Computed values

B11 ZrAg, (001) facet, film thickness 13.1 Å / r²SCAN / work function 3.99 eV
TaWO4 in Cmmm, orthorhombic, (100) facet, film thickness 3.5 Å / PBE / work function 5.85 eV
Hf2ZrC3 in Immm, orthorhombic, (010) facet, film thickness 4.6 Å / PBEsol (remark: doubtful) / work function 3.09 eV
MoCo in P4/mmm, tetragonal, (101) facet, film thickness 12.8 Å / PBEsol / work function 5.11 eV
orthorhombic PdSe2, (100) facet, film thickness 12.6 Å / PBE / work function 4.94 eV; vs experimental value: PdSe2 (puckered pentagonal layered, Pbca): work function = 4.88 eV (film, 20 layers, Kelvin probe force microscopy)
CoFe in P21/m, monoclinic, (010) facet, film thickness 12.0 Å / PBE / work function 4.83 eV
Sc5InN6 in C2/m, monoclinic, (100) facet, film thickness 4.8 Å / PBE / work function 3.05 eV
CuZnSSe in P3m1, trigonal, (11-20) facet, film thickness 7.6 Å / PBE+D4 / work function 5.71 eV
ZrNbN2 in P-6m2, hexagonal, (11-20) facet, film thickness 7.7 Å / PBE / work function 3.81 eV
Sc2In in P63/mmc, hexagonal, (10-10) facet, film thickness 12.9 Å / LDA / work function 3.93 eV
Ni2TlS2, slab model of the (101) surface, thickness of about 7 Å, with substitution of the outermost S by O / PBEsol / work function 4.66 eV
Ag, slab model of the (10-10) surface, thickness of about 10 Å, with substitution of the outermost Ag by Pd / PW91 / work function 4.83 eV
hexagonal Laves phase TaCr2, (10-10) facet, film thickness 12.6 Å / PBEsol (remark: doubtful) / work function 4.38 eV
MoReS4 in Pm, monoclinic, ultrathin sheet, number of layers: 2 / r²SCAN+rVV10 / work function 4.55 eV
NiAl, (110) film, about 8 Å thick, with Cu for the outermost Al / PBEsol / work function 4.85 eV
ZrRuN2 in R-3m, rhombohedral, (11-20) facet, film thickness 8.3 Å / PBE / work function 3.95 eV
NbW2CrP2 in P4mm, (110) surface, 6.8 Å film / PBE+rVV10L (remark: doubtful) / work function 4.73 eV
CoCu in P-6m2, (11-20) surface, 3.7 Å film / optB86b-vdW / work function 4.67 eV
Ta3Ti in Cmmm, orthorhombic, (010) facet, film thickness 4.7 Å / PBE / work function 4.50 eV
PtNiGeSi in P21, monoclinic, (100) facet, film thickness 9.7 Å / PBEsol / work function 4.73 eV
NiCu2Al in F-43m, cubic, (110) facet, film thickness 8.1 Å / PBEsol / work function 4.86 eV
tetragonal AgO, (001) facet, film thickness 9.2 Å / PBE / work function 4.82 eV
HfTi3N2 in Amm2, orthorhombic, (010) facet, film thickness 7.0 Å / PBE / work function 3.35 eV
TiAl in P4/nmm, (100) surface, 7.0 Å film / r²SCAN+rVV10 / work function 3.54 eV
W2MoReS8, ultrathin sheet / r²SCAN / work function 4.09 eV
WMoS2Te2 in Cm, monoclinic, ultrathin sheet, number of layers: 2 / r²SCAN+D3(BJ) (remark: doubtful) / work function 5.90 eV
GaSe, Sn_Ga in a sheet, 1 out of 18 / PBE / work function 4.14 eV
InGaBi2 in R-3m, (11-20) surface, 6.4 Å film / PBE / work function 3.97 eV
Te, slab model of the (0001) surface, thickness of about 8 Å, with substitution of the outermost Te by Se / PBEsol / work function 5.07 eV
Ni2GeSi, slab model of the (010) surface, ~12 Å thick, indexed on the ordered crystal's axes, outermost Ge replaced by Sn / PBE / work function 4.13 eV
PdNi in R-3m, rhombohedral, (10-10) facet, film thickness 4.6 Å / PW91 / work function 4.84 eV
Ta2AsP in Imm2, orthorhombic, (100) facet, film thickness 8.4 Å / r²SCAN / work function 4.84 eV